r2SCANh run on O'3-NaNiO2 in C2/m finished: average volume per atom = 9.7 Å3/atom [expt.: volume = 9.98 Å³/atom (diffraction)]
r2SCAN run on monoclinic NdCd4O(BO3)3 in Cm, No. 8 finished: average volume per atom = 12.2 Å3/atom
r2SCAN run on hexagonal PrNiSb in P6_3/mmc, No. 194 finished: average volume per atom = 23.1 Å3/atom
r2SCAN run on orthorhombic Na2GeO3 in Cmc2_1, No. 36 finished: average volume per atom = 13.7 Å3/atom [expt.: volume = 13.78 Å³/atom (diffraction)]